LaRbO2 (P6_3/mmc) / DFT-PBE / volume: 20 Å^3/atom [experimental value: LaRbO2 (R-3m): volume = 19.82 Å³/atom (diffraction)]
lithium orthoantimonate (P2/c) / DFT-HSE06 / volume: 9 Å^3/atom [experimental value: volume = 9.49 Å³/atom (293 K, diffraction)]